In the lab, Bi2MgO6 (P42/mnm) shows a band gap of 1.66 eV (trirutile, powder, UV-Vis diffuse reflectance).
Q: What does DFT-HSE06 give for trirutile-type magnesium bismuthate?
A: The calculated band gap Eg is 1.09 eV.

Q: What does DFT-r2SCAN give for the Ta-W compound TaW (space group #227)?
A: The magnetic moment per atom is 0.00 μB/atom.

Task: estimate the DFT-r2SCAN result for the (2 2 1) facet of AcSeS (space group #62).
Answer: surface energy per unit area 0.61 J/m²

Q: What does DFT-r2SCAN give for MnSn4 (space group Im-3m)?
A: The highest magnetic moment on any atom is 3.71 μ_B, the magnetisation μ0M is 0.35 T, the magnitude of the spin polarisation of the Fermi-level density of states is 27 % and the E(lowest non-FM order) − E(FM) is 187 meV per magnetic atom.

Task: estimate the DFT-r2SCAN result for Co3B (tricobalt boride) (space group #63).
Answer: ΔEf -0.10 eV atom⁻¹

Q: What does r²SCAN+rVV10 give for BaGe2Te5 (space group #122)?
A: The calculated direct gap Eg^dir is 0.91 eV.

Q: What does r²SCAN+rVV10 give for CsCu3Se3 (space group P63/mcm)?
A: The ΔEf is -0.32 eV atom⁻¹.

Task: estimate the DFT-HSE06 result for RbKB24N24(N3)2 (space group #1).
Answer: calculated Eg^SOC 4.70 eV